Computed values

Within PBEsol, cubic HgNi7 in Fm-3m is found to have a cell volume per atom of 11.5 Å³ per atom.

orthorhombic MoTi3 in Imma was studied in HSEsol, where its cell volume per atom equals 16.1 Å³ per atom.

Measurements on unstrained Ni3Ta (I4/mmm) find a volume of 12.26 Å³/atom (diffraction). Within HSE06, D022 Ni3Ta in I4/mmm (biaxial ε∥ = -2.4%, (001) plane) is found to have a cell volume per atom of 11.6 Å³ per atom.

orthorhombic GaInNa2H4 in Amm2 (+0.8% [001] uniaxial strain) was studied in optB88-vdW, where its cell volume per atom equals 16.3 Å³ per atom.

Within r²SCAN, tetragonal CuRuZrMg in P4mm is found to have a cell volume per atom of 16.5 Å³ per atom.

monoclinic IO2F in Cc (biaxial ε∥ = +3%, (010) plane) was studied in HSE06+D3(BJ) (remark: doubtful: it relaxed to a cell whose proportions differ from the given one's by over 8%), where its cell volume per atom equals 16.2 Å³ per atom.

cubic AlCu2Ta in Fm-3m was studied in r²SCAN (remark: without LO-TO splitting), where its highest optical phonon frequency at Γ equals 275 1/cm.

rhombohedral ordered CdS0.4Se0.6 in R3m (ε_biax = +1% in the (0001) plane, all other strains zero) was studied in HSE06 (remark: without LO-TO splitting), where its highest optical phonon frequency at Γ equals 284 1/cm.

Experimentally, NbB (Cmcm) has a volume of 11.39 Å³/atom (diffraction). Within r2SCAN+SOC, monoclinic NbB in P21/m is found to have a cell volume per atom of 11.4 Å³ per atom.

Sc2Se3 in R-3c was studied in PET-OMAD-S (machine-learned potential) (remark: without LO-TO splitting), where its highest optical phonon frequency at Γ equals 291 1/cm.

tetragonal CuTi2ZrO in I4/mcm was studied in HSE06, where its density of states N(E) averaged over approximately EF ± 0.2 eV equals 0.589 states/eV per atom.

Within SevenNet-0 (machine-learned potential), AgZn2InO4 in I-42m is found to have a modulus of rigidity (Hill average) of 21.89 GPa, a Young's modulus E in the Hill approximation of 61.48 GPa, a c11 of 118.3 GPa, a c12 of 97.02 GPa, a c13 of 99.75 GPa and a c33 of 138.7 GPa.

Within PET-OMAD-S (machine-learned potential), CaLiAs in I4/mmm is found to have a compression modulus of 42 GPa.

YCu3As2 in P-3m1 was studied in PBEsol (remark: without LO-TO splitting), where its highest optical phonon frequency at Γ equals 217 1/cm.

tetragonal Sr2PoS in P4/mmm was studied in r²SCAN, where its cell volume per atom equals 34.3 Å³ per atom.

Within LDA, orthorhombic Sc2S2Te in Immm is found to have a CBM effective mass of 0.68 m_e.